Computed values

AgSrP (P6₃/mmc, No. 194), (112̄0)-oriented surface, 6.5 Å film
functional: HISS
calculated band gap: 0.92 eV

Zn₂Hg₂S₃Te (P3m1, No. 156)
functional: HISS
calculated band gap: 0.00 eV

BiSr₂F₂ (I4/mmm, No. 139), (101)-oriented surface, 7.8 Å film
functional: DFT-HSE06
calculated band gap: 0.00 eV

WFePt2 (P4/mmm)
functional: MS-PBEl
calculated band gap: 0.00 eV

Hf2Rh2Au (P4/mbm), (101) surface, 10.3 Å film
functional: DFT-HSE06
calculated band gap: 0.00 eV

CuAl4 (R-3m), (11-20) surface, 11.2 Å film
functional: HISS
calculated band gap: 0.00 eV

Pt₄Ta₄SiGe₃ (Pm, No. 6)
functional: DFT-HSE06
calculated band gap: 0.00 eV

SnLa₂O₅ (Pbam, No. 55), (010)-oriented surface, 9.7 Å film
functional: HISS
calculated band gap: 4.36 eV

Al₂CuSe₃I (Cm, No. 8), (010)-oriented surface, 9.7 Å film
functional: r²SCAN+D3(BJ)-ATM
calculated band gap: 1.04 eV

dinickel silicide (Pmmn, No. 59)
functional: HSEsol
calculated band gap: 0.00 eV
observed: Ni2Si (Pnma): band gap 0 eV (metallic, no gap)

YScPt2 (Fm-3m)
functional: HSEsol
calculated band gap: 0.00 eV

Sn₅AuP₄ (I4/mmm, No. 139)
functional: HSEsol
calculated band gap: 0.00 eV

LaZnPO (P4/nmm), (101) surface, 7.3 Å film
functional: HSEsol+SOC
calculated band gap: 1.94 eV
observed: bulk LaZnPO (P4/nmm): band gap 1.5 eV (approximate)

ScLaAs₂Te₂ (Pmn2₁, No. 31)
functional: CAM-B3LYP
calculated band gap: 2.80 eV

SnGe (P2₁, No. 4), (001)-oriented surface, 15.1 Å film, hydrogen-capped
functional: HISS
calculated band gap: 1.19 eV

Ga₂CuAsTe₂ (F222, No. 22)
functional: rVV10
calculated band gap: 0.00 eV

K₂AsPH₂ (P1, No. 1)
functional: DFT-HSE06
calculated band gap: 2.46 eV

InCu₅ (P6̄2m, No. 189), (101̄0)-oriented surface, 15.9 Å film
functional: DFT-HSE06
calculated band gap: 0.00 eV

RuAsSe (P2₁, No. 4), (001)-oriented surface, 8.5 Å film
functional: DFT-r2SCAN
calculated band gap: 0.00 eV

AgPtO₂ (P2/m, No. 10), (001)-oriented surface, 19.5 Å film
functional: r²SCAN+SOC
calculated band gap: 0.00 eV

sodium diselenide (P6₃/mmc, No. 194), (112̄0)-oriented surface, 11.6 Å film
functional: DFT-HSE06
calculated band gap: 1.52 eV

TeSe (P2₁2₁2₁, No. 19), (010)-oriented surface, 16.4 Å film
functional: DFT-HSE06
calculated band gap: 0.00 eV
observed: bulk Se0.5Te0.5 (alloy, P3121): optical gap 0.75 eV (approximate, nominal composition, optical absorption)

GaIn₅Se₃S₃ (Cm, No. 8)
functional: HSE06+D3
calculated band gap: 1.55 eV

Al₃CuNi₄ (P4/mmm, No. 123), (110)-oriented surface, 4.1 Å film
functional: DFT-HSE06
calculated band gap: 0.00 eV

tetragonal bismuthyl bromide (P4/nmm, No. 129), sheet, 2 layers
functional: mTASK
calculated band gap: 3.73 eV
observed: bulk BiOBr (matlockite, P4/nmm): band gap 2.64 eV (indirect)

MoNiB2, (001) film, about 13 Å thick (on the ordered crystal's own axes), with Co for the outermost Ni
functional: DFT-r2SCAN
calculated band gap: 0.00 eV

Rh₂Sc₃ (P3̄m1, No. 164)
functional: DFT-PBEsol
calculated band gap: 0.00 eV

Nb₃Hf₂C₂N₃ (C2/m, No. 12), (100)-oriented surface, 4.6 Å film
functional: optB88-vdW
calculated band gap: 0.00 eV

BiSb₃Te₆ (P2₁/m, No. 11), (010)-oriented surface, 8.5 Å film
functional: DFT-HSE06
calculated band gap: 1.04 eV
observed: bulk BiSb3Te6 (alloy, R-3m): band gap 0.17 eV (FTIR absorption edge)

FeLa₂MgSe₅S (P1, No. 1)
functional: DFT-HSE06
calculated band gap: 0.00 eV

Pd₅Co₄Fe (Pmmm, No. 47)
functional: DFT-PBEsol
calculated band gap: 0.00 eV

Ga₃La₃Ge (Imm2, No. 44), (010)-oriented surface, 11.1 Å film
functional: v2-sregTM
calculated band gap: 0.00 eV